Simulation summary

| Crystal | Symmetry | Case | Functional | Remark | Result | experiment |
|---|---|---|---|---|---|---|
| scacchite (MnCl2) | R-3m | - | HSE06+D3 | D3 may have made this false | calculated smallest valence-to-conduction band separation at the same k-point 5.07 eV | - |
| aluminate sodalite Ca$_4$Al$_6$WO$_{16}$ | #217 | - | r2SCAN+rVV10 | - | bulk modulus B$_0$ 90 GPa | Ca4Al6WO16 (sodalite type): bulk modulus = 59 GPa |
| triclinic CuWO$_4$ | - | - | DFT (PBE) | - | formation energy per atom -1.58 eV/atom | formation enthalpy = -1105 kJ/mol (298 K) |
| sulvanite Cu$_3$VS$_4$ | #215 | - | r2SCAN meta-GGA | without LO-TO splitting | top zone-centre optical mode 452 cm⁻¹ | - |
| LuAg$_2$ | #139 | - | MACE-MPA-0 (a learned potential that was trained on PBE), at its own relaxed structure and not DFT's | - | formation energy per atom -0.35 eV/atom | - |
| tetragonal Fe2B | I4/mcm | - | r2SCAN meta-GGA | - | formation energy per atom -0.25 eV/atom | formation enthalpy = -66.9 kJ/mol (at 298 K) |
| Rb2AgVS4 | Fddd | - | rev-vdW-DF2 | - | average volume per atom 27.5 Å^3/atom | volume = 28.16 Å³/atom (diffraction) |
| Fe$_3$P | #82 | - | r2SCANh | - | net spin moment 1.97 μ_B/atom | saturation moment per atom = 1.38 μB |
| type-II clathrate Na$_3$Si$_{17}$ | - | - | LAK | - | formation energy per atom 0.06 eV/atom | - |
| A15 V$_3$Ir | - | - | r2SCAN meta-GGA | - | lattice parameter along the a axis 4.756 Å | a = 4.79 Å (A15) |
| L12 ErPt$_3$ | - | - | DFT (PBE) | - | average volume per atom 17.2 Å^3/atom | volume = 16.63 Å³/atom (diffraction) |
| ZrIr | #221 | - | HSE06+D3 | - | formation energy per atom -0.89 eV/atom | - |
| rock-salt VO | - | - | RPBE | - | calculated energy gap 0.68 eV | - |
| rock-salt UO | - | - | SCAN | - | average volume per atom 14.0 Å^3/atom | volume = 14.89 Å³/atom (diffraction) |
| ThOSe | #129 | - | vdW-DF3-opt2 | - | calculated smallest valence-to-conduction band separation at the same k-point 0.74 eV | band gap = 1.65 eV (single crystal, single-crystal optical absorption) |
| Ba2TiO4 | P21/c | - | vdW-DF3-opt2 | - | formation energy per atom -3.25 eV/atom | formation enthalpy = -2243 kJ/mol, or -3.321 eV per atom |
| Ca$_5$(PO$_4$)$_3$F | #176 | - | MS2 | - | polycrystalline shear modulus G 44.2 GPa; tensile modulus (isotropic) 114 GPa; orientation-averaged Poisson's ratio 0.292; elastic stiffness coefficient c$_{11}$ 149 GPa; elastic stiffness coefficient c$_{12}$ 46.2 GPa; elastic stiffness coefficient c$_{13}$ 64.9 GPa | shear modulus = 46.4 GPa (apatite, powder, natural mineral, isotropic compact, extrapolated from high pressure to full density, ultrasonic wave propagation), Young's modulus = 120 GPa (single crystal), Poisson's ratio = 0.27 (fluorapatite, isotropic polycrystal average), C11 = 150.5 GPa (fluoroapatite, single crystal), C12 = 44.5 GPa (fluorapatite, single crystal, 298 K), C13 = 56 GPa (fluorapatite, 298 K) |
| Ca$_2$Fe$_2$O$_5$ | #62 | - | r2SCAN meta-GGA | - | μ$_{spin}$(Fe) 3.74 μ_B | ordered moment = 4.5 μB (for Fe, 4.2 K) |
| monoclinic WO3 | P21/c | - | rev-vdW-DF2 | - | average volume per atom 13.2 Å^3/atom | volume = 13.22 Å³/atom (diffraction) |
| cubic perovskite KTaO$_3$ | - | - | AM05 | - | speed of sound for longitudinal waves 7.28 km/s; transverse sound speed c$_T$ 4.28 km/s; θ$_{Debye}$ 599 K | Debye temperature = 311 K (single crystal) |
| ErBiW$_2$O$_9$ | #62 | - | revPBE | - | formation energy per atom -2.19 eV/atom | - |
| half-Heusler ZrNiSn | #216 | r2SCAN-optimized structure | an optimally tuned hybrid with spin-orbit coupling | - | calculated energy gap 0.64 eV | band gap = 0.45 eV (half-Heusler, single crystal, optical reflectivity with Kramers-Kronig analysis) |
| NbSe$_3$ | #11 | - | optB88-vdW | - | average volume per atom 22.2 Å^3/atom | volume = 21.39 Å³/atom (diffraction) |
| Zn$_3$In$_2$S$_6$ | #156 | - | r2SCAN+rVV10 | - | formation energy per atom -0.81 eV/atom | - |